VNiAs [Pnma], +2% uniaxial strain along [100] by HSE06 => calculated band-gap energy 0.00 eV
MnCo2Al3 [I4/mmm] by PBEsol => formation energy from the elements -0.46 eV/atom
C₆H₁₄Cl₂N₂O₂Zn [#2], at 6 GPa by r2SCAN+D3(BJ) => V/N 8.2 Å^3/atom; vs lab value: C6H14Cl2N2O2Zn (P-1) at ambient pressure: volume 11.14 Å³/atom (150 K, diffraction)
HfTiS₃Se [#6] by HSE06+D3 => calculated minimum direct band gap 0.931 eV
Ti₅Al intermetallic [#189] by OFR2 => DOS within ~0.2 eV of EF 0.830 states/eV per atom
beta-Si₃N₄, -0.8% uniaxial strain along [0001] by PBEsol => lowest Γ-point phonon frequency excluding acoustic modes (imaginary reported as negative) 175.9 1/cm, mean high-frequency relative permittivity 4.300, isotropically averaged refractive index n(λ → ∞) 2.074, birefringence Δn (ne − no) 0.013; vs lab value: Si3N4 (β, P63/m): refractive index 2.05 (at 589 nm, least principal value, depends strongly on additives or impurities); unstrained Si3N4 (P63/m): electronic permittivity 4
C₄H₁₁NO₂Se [#31] by evGW@r2SCAN => calculated band-gap energy 8.08 eV
calcium tantalum oxide Ca₂Ta₂O₇ [#227], -0.5% uniaxial strain along [110] by PBEsol => V/N 12.8 Å^3/atom; vs lab value: unstrained Ca2Ta2O7 (Fd-3m): volume 12.67 Å³/atom (diffraction)
In₂CrTeO₈ [#65] by HSE06 => calculated band-gap energy 1.99 eV
platinum nickel germanide PtNi₃Ge₂ [#99] by PBEsol+SOC => DOS within ~0.2 eV of EF 0.241 states/eV per atom
Fe₂Ni₃Cu intermetallic [#123], -1.5% biaxial strain in the (110) plane by EAM (force field) => strain energy per atom 2.255 meV/atom, average in-plane stress (σxx + σyy)/2 (tensile > 0) -2.231 GPa
Mn₃AsCl₂Br [#6], -1.5% biaxial strain in the (010) plane, other dimensions held by PBEsol+DMFT => maximum dynamically screened moment of a d shell in the paramagnetic state 4.827 μB, max. d-shell μ_inst 4.845 μB